DFT results

- Eu2MnH6 (P-3m1): MACE-MPA-0 (machine-learned potential) ΔE_f -0.46 eV/atom
- HoCo3B2 (P6/mmm, No. 191): DFT-r2SCAN largest local spin magnetic moment μ_spin 3.666 Bohr magnetons [observed: HoCo3B2 (phase not stated): ordered moment = 5.08 μB (for Ho, 4.5 K, neutron diffraction)]
- CoAsS (P2/m, No. 10): WC (remark: doubtful: it includes the strain energy of another functional's geometry) relative energy vs. the Pca21 polymorph 118.0 meV atom⁻¹
- AlB2-type TiB2 (P6/mmm, No. 191): PET-OMAD-S (machine-learned potential) ΔE_f -1.13 eV/atom [observed: formation enthalpy = -328 kJ/mol, or -1.13 eV/atom (298 K, calorimetry)]
- Zr2As2Te (Immm, No. 71): DFT (LDA) DOS near E_F (about ±0.2 eV) 0.165 states/eV per atom
- In2GaAlN4 (Amm2, No. 38), uniaxial strain ε = +0.5% along [100]: GFN1-xTB (tight binding) volume per atom 14.7 Å³/atom
- Re13Fe3 (Amm2, No. 38): DFT-PBEsol spin polarisation near the Fermi level -7.13 %
- Cu2SrSe2 (P-3m1, No. 164): DFT-HSE06 volume per atom 21.5 Å³/atom
- L10 PtFe: SCAN (remark: not the ground state) volume per atom 13.6 Å³/atom [observed: volume = 13.70 Å³/atom (diffraction)]
- KYHfTiO6 (F-43m, No. 216), pressure: 2 GPa: PET-MAD-S 1.6 (machine-learned potential) volume per atom 12.4 Å³/atom
- RhCoHgAl (F-43m, No. 216): DFT-PBEsol C12 164.1 GPa, C44 53.89 GPa, Poisson's ratio (Voigt–Reuss–Hill average) 0.394, longitudinal wave velocity of the polycrystalline aggregate 4.579 km s⁻¹, transverse elastic wave velocity in the polycrystal 1.914 km s⁻¹, Debye temperature Θ_D from the average sound velocity 266.1 K
- cubic ScPb2TaO6 (Fm-3m): DFT-HSE06 computed E_g (direct) 3.668 eV, harmonic average of the effective mass of holes over crystal directions 0.464 m_e
- Y7LuC3N (R3m), at 4.5 GPa: DFT-r2SCAN volume per atom 21.0 Å³/atom
- Ir2Co3 (I4/mmm, No. 139): PBEsol+DMFT computed E_g 0.00 eV
- NpSn3 (P4/mmm, No. 123), under biaxial strain of +0.5% in the (100) plane: HISS net magnetization 0.00 Bohr magnetons per atom
- MnNi5Ga4 (P4/mmm, No. 123), pressure: 20 GPa: AM05 net magnetization 0.40 Bohr magnetons per atom